## marcasite-type OsAs2
vdW-DF-cx+U results
volume: 17 Å³ per atom
measured: volume = 16.82 Å³/atom (diffraction)

## Cd5S2Se2Te [I-4m2, tetragonal]
PET-MAD-S 1.6 (machine-learned potential) results
volume: 29 Å³ per atom

## Ga8SnGeO16 [P-1, triclinic], biaxial ε_∥ = -2%, (010) plane
r²SCAN results
volume: 11 Å³ per atom

## rock-salt InN
GGA-PBEsol results
volume: 13 Å³ per atom
measured: InN (P63mc): volume = 15.39 Å³/atom (diffraction)

## V8CO [P4/mmm, tetragonal], under 6 GPa
GGA-PBE results
volume: 12 Å³ per atom

## TiO2 [P3221, trigonal]
GFN1-xTB (tight binding) results
volume: 17 Å³ per atom
measured: TiO2 (P42/mnm): volume = 10.38 Å³/atom (diffraction)

## BaSrHfGeO6 [F-43m, cubic]
MACE-MPA-0 (machine-learned potential) results
volume: 13 Å³ per atom

## SbScSeTe2 [R3m, rhombohedral]
DFT-LDA results
volume: 27 Å³ per atom

## AgI [Fm-3m, cubic]
GGA-PBE results
volume: 29 Å³ per atom
measured: AgI (P6mm): volume = 34.45 Å³/atom (diffraction)

## Hf2TiGeO8 [P2, monoclinic], -0.75% uniaxial deformation along [001]
r²SCAN results
volume: 12 Å³ per atom

## WSO6 [P4/mmm, tetragonal]
GGA-PBEsol results
volume: 11 Å³ per atom

## YAgGe [P-62m, hexagonal], -1% uniaxial deformation along [11-20]
PET-OMat-S (machine-learned potential) results
volume: 21 Å³ per atom

## ordered Sn0.4375Ge0.125Si0.4375 [P3m1, trigonal]
MACE-MPA-0 (machine-learned potential) results
volume: 27 Å³ per atom

## SnGeO2 [P4/nmm]
rev-vdW-DF2 results
volume: 16 Å³ per atom

## ordered CoGe1.75Si0.25 [C2, monoclinic], +1.5% uniaxial deformation along [100]
PET-OMat-S (machine-learned potential) results
volume: 14 Å³ per atom

## ScTaO4 [P21/c, monoclinic], biaxial ε_∥ = -1.2%, (001) plane
GGA-PBE results
volume: 12 Å³ per atom

## ordered Sn0.25Ge0.625Si0.125 [P3m1, trigonal], +0.75% uniaxial deformation along [0001]
DFT-LDA results
volume: 25 Å³ per atom

## 3C-SiC [F-43m]
r²SCAN results
volume: 10 Å³ per atom
measured: volume = 10.35 Å³/atom (diffraction)

## NbMnCoAl [F-43m]
DFT-LDA results
volume: 12 Å³ per atom

## CdPt2 [Fd-3m, cubic]
GGA-PBE results
volume: 18 Å³ per atom

## K3OCl [Pm-3m, cubic]
GGA-PBEsol results
volume: 27 Å³ per atom

## BiRuAl2O6 [R3, rhombohedral]
GGA-PBEsol results
volume: 10 Å³ per atom

## Ti4C3Si [P63/mmc]
r²SCAN results
volume: 12 Å³ per atom

## MgCd2ZnSe4 [Pmmm], at 3 GPa
PET-OMat-S (machine-learned potential) results
volume: 21 Å³ per atom